Compound	Symmetry	System	expt.	Theory	Remark	Result
Sb2Ga2PAs3	Pm, No. 6	-	-	r2SCAN	doubtful	CBM effective mass 0.78 m₀
W3NbGeSi7	Cm	-	-	r2SCAN	-	density of states within about 0.4 eV of the Fermi energy 0.208 states/eV per atom
Mg2STe	R3m, No. 160	-	-	PBEsol	-	calculated band gap Eg 1.38 eV
HfZr3N4	C2/m, No. 12	-	-	SevenNet-0 (machine-learned potential)	-	polycrystalline shear modulus in the Voigt-Reuss-Hill approximation 98.35 GPa; Young's modulus E in the Hill approximation 262.5 GPa; Poisson's ratio (Voigt–Reuss–Hill average) 0.335; polycrystalline longitudinal sound velocity 6.754 km s⁻¹; aggregate shear-wave velocity VS 3.366 km s⁻¹; Debye temperature (elastic) 489.1 K
Mg3CdO4	Pm-3m	+2% biaxial strain in the (110) plane, other dimensions held	-	HSE06	-	calculated Eg (direct) 4.325 eV
Cs3Rb2Br2I3	I4/mmm	+2.4% uniaxial strain along [001], other dimensions held	-	PBEsol	-	average nearest-neighbor distance 3.640 Å; minimum first-shell distance around Rb 3.596 Å; longest Rb–X distance (X = first-shell neighbor) 3.901 Å
Hf2ZrTiO8	R3m, No. 160	-	-	PBE	-	hole conductivity effective mass (directional harmonic mean) 0.739 m₀
SrSnO3	Imma	-4.5% biaxial strain in the (001) plane	unstrained SrSnO3 (Pnma): band gap = 4.0 eV (approximate value)	HSE06@PBE	-	calculated band gap Eg 3.79 eV
antiperovskite Ca3PbO	Pm-3m	-	-	MACE-MPA-0 (machine-learned potential)	without LO-TO splitting	highest optical phonon frequency at Γ 250 1/cm
rhombohedral GeSe	R3m	-	c = 10.01 Å (powder XRD); GeSe (orthorhombic, Pnma): density = 5.6 g/cm³ (298 K)	PBEsol	-	unit-cell edge length a 3.916 Å; c-axis length 9.817 Å; calculated density 5.792 g/cm^3; average nearest-neighbor distance 2.670 Å; minimum Ge–neighbor distance d_min 2.670 Å
InGa2Al3N6	Cm, No. 8	-1.2% (010) biaxial strain	-	PBE+D3	doubtful	hole conductivity effective mass (directional harmonic mean) 0.902 m₀
SnAs	Fm-3m, No. 225	same cell size and shape as SnP	-	PBE	-	bulk modulus B 105 GPa
anti-CdCl2-type Cs2O	R-3m, No. 166	at a pressure of 4 GPa	Cs2O (R-3m) at ambient pressure: volume = 33.10 Å³/atom (diffraction)	PET-OMat-S (machine-learned potential)	-	average volume per atom 28.9 Å3/atom
LaAlInN3	P3m1, No. 156	-	-	r2SCAN	-	calculated band gap Eg 0.87 eV
NaIO2F2	Cmcm, No. 63	+1.2% (010) biaxial strain	-	PBEsol	-	εs 8.8
HfNb2C3	C2/m	-	-	SevenNet-l3i5 (machine-learned potential)	-	ΔEf -0.72 eV atom⁻¹
Sn3Ge3N8	Pm, No. 6	(001)-plane biaxial strain: +2.25%, cell clamped out of plane	-	PET-OMAD-S (machine-learned potential)	-	elastic strain energy 10.35 meV atom⁻¹; average in-plane stress (tensile positive) 5.059 GPa
LiMg6InO8	P4/mmm, No. 123	same cell size and shape as LiMg6GaO8	-	PBE	-	calculated band gap Eg 2.51 eV
Ir2Al9	P2_1/c, No. 14	-	-	PBE	-	density of states within about 0.4 eV of the Fermi energy 0.228 states/eV per atom
WSiC2	P6_3mc, No. 186	-	-	PET-OMat-S (machine-learned potential)	-	ΔEf 0.28 eV atom⁻¹
YLuO3	R32	-	-	MACE-MPA-0+D3(BJ) (machine-learned potential)	-	elastic stiffness constant C44 72.90 GPa; Poisson's ratio (Voigt–Reuss–Hill average) 0.298; polycrystalline longitudinal sound velocity 5.716 km s⁻¹; aggregate shear-wave velocity VS 3.065 km s⁻¹; Debye temperature (elastic) 422.9 K
w-BN	P63mc	-	BN (hexagonal layered (h-BN), P63/mmc): highest zone-centre phonon = 1365 cm⁻¹ (powder, Raman spectroscopy)	PBEsol	without LO-TO splitting	highest optical phonon frequency at Γ 1117 1/cm
SnSi7C8	Cm, No. 8	-	-	PBEsol	-	minimum first-shell distance around Sn 2.084 Å; longest Sn–X distance (X = first-shell neighbor) 2.130 Å
Ge2NCl	-	free-standing 2D crystal, isotropic in-plane strain of +1%	-	PBE	-	valence band maximum below the vacuum level 4.69 eV